Computed values

Task: estimate the r²SCAN+rVV10 result for NbPtSe<sub>2</sub>Te<sub>2</sub> in P-3m1, no. 164.
Answer: calculated band gap 0.00 eV

Q: What does HSE12 give for ZrNbC2 in P-6m2 (at 5 GPa)?
A: The calculated band gap is 0.00 eV.

Task: estimate the DFT (r2SCAN) result for GeHgSe in Pmn2<sub>1</sub>, no. 31 (remark: doubtful: it relaxed to a cell whose proportions differ from the given one's by over 8%).
Answer: calculated band gap 0.46 eV

Q: What does PBEsol+DMFT give for Ir<sub>2</sub>MnPr<sub>2</sub> in C2/m, no. 12 (remark: 4f levels left out)?
A: The calculated band gap is 0.00 eV.

Task: estimate the hybrid DFT (HSE06) result for AlGa<sub>4</sub>InN<sub>6</sub> in R3, no. 146.
Answer: calculated band gap 3.01 eV

Task: estimate the DFT-PBEsol result for Al<sub>2</sub>La<sub>3</sub>O<sub>9</sub>Ti in P-3m1, no. 164 ((11-20) in-plane biaxial strain of +3%, no out-of-plane cell relaxation).
Answer: calculated band gap 0.00 eV

Task: estimate the hybrid DFT (HSE06) result for BaCdMnO<sub>4</sub> in Fmm2, no. 42.
Answer: calculated band gap 1.99 eV

Task: estimate the hybrid DFT (HSE06) result for NiSe<sub>6</sub>Ta<sub>2</sub> in C2/m, no. 12 (at a pressure of 1.5 GPa).
Answer: calculated band gap 0.00 eV

Q: What does revPBE0 give for Cs<sub>4</sub>IrS<sub>4</sub> in C2/m, no. 12 (+3% strain along the [100] axis, no transverse cell relaxation) (remark: not the ground state)?
A: The calculated band gap is 1.66 eV.

Q: What does RS-DDH give for La<sub>2</sub>O<sub>6</sub>SrTi in R-3, no. 148 (keeping the SrLa<sub>2</sub>SnO<sub>6</sub> lattice)?
A: The calculated band gap is 5.03 eV.

Task: estimate the HSE06+D3(BJ) result for AgO<sub>7</sub>S<sub>2</sub>Ta in Cmcm, no. 63 ((100) in-plane biaxial strain of +1.6%, no out-of-plane cell relaxation).
Answer: calculated band gap 3.63 eV

Task: estimate the LDA (VWN) result for RuRh2Al3 in P-3m1.
Answer: calculated band gap 0.00 eV

Q: What does hybrid DFT (HSE06) give for Li<sub>2</sub>SeTa<sub>2</sub>Te<sub>3</sub> in P3m1, no. 156?
A: The calculated band gap is 0.91 eV.

Task: estimate the hybrid DFT (HSE06) result for B1 CNb (ε<sub>biax</sub> = -0.8% in the (110) plane).
Answer: calculated band gap 0.00 eV
Experimentally, unstrained CNb (Fm-3m) has a band gap of 0 eV (a metal, no gap).

Q: What does DFT (LDA) give for Pd<sub>2</sub>Si<sub>4</sub>TiZr in Pm, no. 6 (ε<sub>biax</sub> = -1.5% in the (001) plane)?
A: The calculated band gap is 0.00 eV.

Q: What does DFT (r2SCAN) give for Zr2TiPd2Si3 in Cmc21 (on the lattice of Zr2TiCo2Si3)?
A: The calculated band gap is 0.00 eV.

Task: estimate the HSE06+D3(BJ) result for simple cubic P (at a pressure of 10 GPa).
Answer: calculated band gap 0.00 eV
Experiment gives P (black phosphorus) at ambient pressure a band gap of 0.3 eV (layered).

Task: estimate the optB88-vdW result for Ta3Cr2 in I4/mmm (on the lattice of V3Cr2).
Answer: calculated band gap 0.00 eV

Q: What does hybrid DFT (HSE06) give for Ag<sub>2</sub>O<sub>4</sub>PbSi in I-4, no. 82?
A: The calculated band gap is 2.67 eV.

Q: What does GLLB-SC give for SSe<sub>2</sub>TeW<sub>2</sub> in P3m1, no. 156?
A: The calculated band gap is 1.02 eV.

Q: What does vdW-DF3-opt2 give for AuCuHfIn in F-43m, no. 216 (keeping the HfPdCuIn lattice)?
A: The calculated band gap is 0.00 eV.

Task: estimate the GW (G₀W₀@PBE) result for Al<sub>2</sub>GaP<sub>3</sub> in P3m1, no. 156.
Answer: calculated band gap 2.24 eV

Q: What does TM give for C<sub>2</sub>H<sub>4</sub>N<sub>4</sub> in Cc, no. 9?
A: The calculated band gap is 5.23 eV.

Q: What does LAK give for GeSc<sub>4</sub>Te<sub>3</sub> in Pm-3m, no. 221?
A: The calculated band gap is 0.00 eV.